First-principles data

* VTaO5 [No. 31]: DFT-PBE a 3.756 angstrom, b-axis lattice constant 3.981 angstrom, c 12.48 angstrom, calculated density 5.551 g/cc, nearest-neighbor distance averaged over all atoms 1.788 angstrom, minimum distance between any two atoms 1.598 angstrom
* Y2PCl3 [No. 123], S atom occupying a P lattice site, 1 out of 4: DFT-r2SCAN a 5.517 angstrom, c 5.281 angstrom, mean dopant–neighbour distance over the 4 closest atoms 2.815 angstrom, lattice volume change on a per-atom basis -0.725 %
* rock-salt CdO: DFT-PBEsol a 4.686 angstrom [experiment: a = 4.695 Å (cubic)]
* GaScY2N4 [No. 160]: DFT-PBEsol a 3.287 angstrom, c 31.43 angstrom, calculated density 5.901 g/cc, nearest-neighbor distance averaged over all atoms 2.285 angstrom, minimum distance between any two atoms 2.209 angstrom
* Ti3Zr2HfN6 [No. 156]: DFT-PBE a 3.134 angstrom, c 15.26 angstrom
* TiHfCN [P4/mmm], under +0.5% of biaxial strain in the (001) plane (on the ordered crystal's own axes): DFT-PBE a 3.153 angstrom, c 4.490 angstrom
* NbTaC2 [No. 187], O atom occupying a C lattice site (next to 3 Nb and 2 Ta), 1 out of 16: DFT (LDA) a 3.661 angstrom, c 4.377 angstrom, mean dopant–neighbour distance over the 5 closest atoms 2.178 angstrom, lattice volume change on a per-atom basis -0.200 %
* Li3N [No. 191], Pb atom occupying a Li lattice site (6-fold site), 1 out of 24: DFT-PBEsol a 3.621 angstrom, c 3.907 angstrom, mean dopant–neighbour distance over the 6 closest atoms 2.501 angstrom, lattice volume change on a per-atom basis 2.275 %
* bcc Fe, substitutional Re impurity, 1 out of 32: DFT-PBEsol (remark: doubtful) a 2.800 angstrom, mean dopant–neighbour distance over the 8 closest atoms 2.454 angstrom, lattice volume change on a per-atom basis 1.541 %
* NbHf3C4 [No. 166], S atom occupying a C lattice site (next to 6 Hf), 1 out of 16: DFT-r2SCAN a 3.278 angstrom, c 32.07 angstrom, mean dopant–neighbour distance over the 6 closest atoms 2.467 angstrom, lattice volume change on a per-atom basis 2.363 %
* Zn2MgO3 [No. 157]: DFT-PBEsol a 5.632 angstrom, c 5.178 angstrom
* M'-TaYO4 [No. 13]: DFT-PBE a 5.148 angstrom, b-axis lattice constant 5.540 angstrom, c 5.335 angstrom [experiment: a = 5.109, c = 5.296 Å (powder, synchrotron X-ray diffraction, on the paper's own axes)]